formula  symmetry  case  theory  theoretical bandgap energy [eV]  measured
MgHg2S3  Imm2  -  DFT-HSE06  1.5  -
Cs4Cu3Ag  Pmm2  -  WC  0.0  -
InGa3N2As2  P3m1  -  HISS  0.0  -
LiGeTaO5  C2/c  -  DFT-HSE06  5.2  -
SrLaAgSe3  Cmcm  -  DFT-HSE06  2.3  -
Cu2HgSnS4  I-42m  +1% uniaxial strain along [110]  DFT-PBEsol  0.0  unstrained Cu2HgSnS4 (I-42m): band gap = 0.83 eV (powder, UV/Vis/NIR diffuse reflectance)
Se5S3  P1  -  Hartree-Fock  8.7  -
pyrite-type SiN2  -  -  DFT-HSE06  6.7  -
MoNi6Zn  P4/mmm  on the lattice of MoPd6Zn  DFT-HSE06  0.0  -
BiSb3Te6  Cm  -  B1WC  0.6  BiSb3Te6 (alloy, R-3m): band gap = 0.17 eV (FTIR absorption edge)
MgLu2GeO6  R-3  -  DFT-HSE06  6.3  -
HfZr2Cu  P4/mmm  +1.6% biaxial strain in the (001) plane  rMS-RPBEl  0.0  -
CaRh2TlPb  I4mm  at 5 GPa  DFT-HSE06  0.0  -
Zr2SiGeO8  I-4m2  +2% biaxial strain in the (110) plane, other dimensions held  rMGGAC  5.1  -
Ba3SrNb2O9  P-3m1  +2% uniaxial strain along [11-20]  DFT-HSE06  4.4  -
Sb2O2Se  I4/mmm  -  CAM-B3LYP  3.1  -
A15 iron  Pm-3n  -1.2% biaxial strain in the (001) plane  PBEsol+SOC  0.0  unstrained Fe (phase not stated): band gap = 0 eV (a metal, no gap)
mercuric oxide  I4/m  on the lattice of CdO  DFT-r2SCAN  0.9  unstrained HgO (Pnma): band gap = 2.2 eV (at an unstated temperature)
KAuSe2  P4/mbm  -2% biaxial strain in the (100) plane  DFT-HSE06  1.8  -
mercury selenide  Pnma  -  HSE06+D3(BJ)  0.8  HgSe (F-43m): band gap = 0.0 eV (zero-gap material)
germanium ditelluride  P-3m1  on the lattice of SiTe2  AM05  0.0  GeTe2 (phase not stated): optical gap = 0.7 eV (film, crystallised by annealing at 200 C, 100 nm thick, Tauc plot)
Ba2Ni2SnSbGe4  Amm2  -  HSE03+SOC  0.0  -
platinum dioxide  R-3m  -  HSE06+D3  3.1  PtO2 (P-3m1): band gap = 1.8 eV (nanostructure, quoted from Jin et al.)
Sn4SSe2Te  P4/mmm  -  DFT-PBEsol  0.0  -
SrCuAg  P-6m2  -  DFT-HSE06  0.0  -
Pt3S4O2  R3  -  r2SCAN+rVV10  1.0  -
SnTiPtSe6  R3  -  HSE06+D3(BJ)  0.8  -
TiSn  P6/mmm  -  TPSS  0.0  -
AlSiS3  C2/m  -  r2SCAN+D3(BJ)  1.7  -
GeSi5  I-4m2  -0.8% uniaxial strain along [001]  B1WC  1.1  -
niobium arsenide  I41md  +5.4% shear strain between [100] and [001]  DFT (LDA)  0.0  unstrained NbAs (I41md): band gap = 0 eV (metallic, no gap)
In5Al3P8  R3m  -  HLE17  1.5  -